Calculated properties

NaAgPo in P4/nmm
functional: PET-MAD-S 1.6 (machine-learned potential)
enthalpy of formation: -0.51 eV/atom

Li2TlAsI6 in R-3, -1% uniaxial strain along [0001]
functional: evGW0@r²SCAN
calculated direct band gap: 3.235 eV

Br₄Cs₂I₂SrZn in I4/mmm, No. 139
functional: DFT (PBEsol)
softest optical mode frequency at q = 0 (negative if unstable): -27.60 cm⁻¹

MgRhAgGa in F-43m
functional: PET-OMAD-S (machine-learned potential)
enthalpy of formation: -0.36 eV/atom

BrCl₄IK₂Th in Cm, No. 8
functional: DD-PBE0
calculated band gap: 7.17 eV

C₂Ti₂V in R3̄m, No. 166
functional: DFT (PBEsol)
average DOS within approximately ±0.2 eV of the Fermi level: 0.714 states/eV per atom
orientationally averaged unscreened plasma frequency: 3.669 eV
basal-plane Drude plasma energy ħω_p: 3.782 eV
Drude ħω_p (c-axis component): 3.430 eV
product of resistivity and electron mean free path, averaged over directions: 11.08 10⁻¹⁶ Ω m²
basal-plane ρλ: 10.12 10⁻¹⁶ Ω m²

BNiRh₂Ti in P4/mmm, No. 123
functional: DFT (PBEsol)
elastic tensor component C44: -13.37 GPa
highest spin moment of any atom: 0.398 Bohr magnetons
orientationally averaged unscreened plasma frequency: 3.078 eV
basal-plane Drude plasma energy ħω_p: 3.182 eV
Drude ħω_p (c-axis component): 2.861 eV
product of resistivity and electron mean free path, averaged over directions: 10.05 10⁻¹⁶ Ω m²

In2Ga2AlP5 in Imm2
functional: DFT (PBEsol)
directionally averaged hole effective mass (harmonic mean): 0.393 m₀
modulus of rigidity (Hill average): 41.75 GPa
isotropic Young's modulus in the Voigt–Reuss–Hill (VRH) scheme: 106.0 GPa
ν_VRH: 0.270
theoretical Vickers hardness (Hv, empirical model): 6.304 GPa

Gd6TeO12 in R-3
functional: r2SCAN meta-GGA
total magnetic moment per atom: 2.21 μB/atom

Au₂NiSi in I4̄m2, No. 119
functional: r2SCAN meta-GGA
calculated band gap: 0.00 eV

BGa₂P₃ in Cmc2₁, No. 36, +0.75% uniaxial strain parallel to [010]
functional: r2SCAN meta-GGA
softest optical mode frequency at q = 0 (negative if unstable): 102.9 cm⁻¹
direction-averaged optical dielectric constant: 9.748
long-wavelength index of refraction (isotropic average): 3.122

Ag₂AuSrY₂ in I4mm, No. 107
functional: HISS
calculated band gap: 0.00 eV

chalcopyrite AgAlS₂ in I4̄2d, No. 122, (110)-plane biaxial strain: +2.4%
functional: r2SCAN meta-GGA
length of lattice vector a: 5.730 Å
cell parameter along the c axis: 10.59 Å
ρ: 3.806 g/cc
nearest-neighbor distance averaged over all atoms: 2.343 Å
shortest Ag–X distance (X in the first shell): 2.575 Å
distance from Ag to its farthest first-shell neighbor: 2.602 Å
measured: unstrained AgAlS2 (chalcopyrite, I-42d): a = 5.707, c = 10.28 Å (298 K), density = 3.94 g/cm³

AlNiP in F4̄3m, No. 216
functional: PET-OMat-S (machine-learned potential)
B0: 133 GPa

Ag₂AuC₆Na₃ in C2/m, No. 12
functional: DFT (PBEsol)
mean atomic volume: 18.1 Å3/atom

CsLiTe in P4/nmm, No. 129
functional: DFT-LDA
remark: doubtful
me*: 0.72 m₀

KRhSSe in R3m, No. 160
functional: PBEsol+DMFT
largest paramagnetic-state d-shell local moment at long times: 0.026 Bohr magnetons
largest instantaneous d-shell moment m_inst: 1.162 Bohr magnetons

Ni2B in I4/mcm, -1.2% uniaxial strain along [001]
functional: r2SCAN meta-GGA
mean atomic volume: 8.5 Å3/atom
measured: unstrained Ni2B (I4/mcm): volume = 8.82 Å³/atom (diffraction)

Mo₃Se₂Te₆Ti in P3m1, No. 156
functional: HSE06 hybrid DFT
calculated band gap: 0.00 eV

AsNa₃Sb₂Sr₃ in P6̄2m, No. 189
functional: DFT (PBEsol)
mean atomic volume: 29.6 Å3/atom

GaN₂Y in R3m, No. 160
functional: r2SCAN meta-GGA
remark: doubtful
directionally averaged hole effective mass (harmonic mean): 1.821 m₀

LaGeN2F in Cmcm, -2.4% uniaxial strain along [100]
functional: HSE06 hybrid DFT
length of lattice vector a: 3.621 Å
lattice constant b: 11.03 Å
cell parameter along the c axis: 7.790 Å
ρ: 5.521 g/cc
nearest-neighbor distance averaged over all atoms: 2.032 Å
shortest F–X distance (X in the first shell): 2.566 Å

CdPb₂STe₂ in P3̄m1, No. 164
functional: r2SCAN meta-GGA
mean atomic volume: 29.7 Å3/atom

pyrite-type MgSe2 in Pa-3
functional: DFT (PBEsol)
remark: without LO-TO splitting
highest-frequency Γ mode without LO–TO splitting: 266 cm⁻¹

MgTiRhGa in F-43m
functional: PET-OMAD-S+D3(BJ) (machine-learned potential)
B0: 145 GPa

Br₂Sr₂Te in C2/m, No. 12
functional: rVV10
mean atomic volume: 36.9 Å3/atom

CaF₆Pb in Fm3̄m, No. 225, under an applied pressure of 2 GPa
functional: DFT (PBEsol)
εs: 5.7

KNa₂O₄Sb in I4̄2m, No. 121
functional: DFT-LDA
directionally averaged hole effective mass (harmonic mean): 3.538 m₀

B₄InN₃P₂ in Cm, No. 8
functional: DFT (PBEsol)
average distance from the In site to its 2 nearest neighbors: 2.692 Å

BiBrTe in P3m1, No. 156
functional: HSE06+D3(BJ)
enthalpy of formation: -0.60 eV/atom
measured: formation enthalpy = -127.2 kJ/mol (298 K, from decomposition vapour pressure data)

Bi3AsS3Te3 in Pm
functional: rVV10
mean atomic volume: 30.0 Å3/atom

AlB3AsSb3 in Pmm2
functional: DFT-LDA
enthalpy of formation: 0.26 eV/atom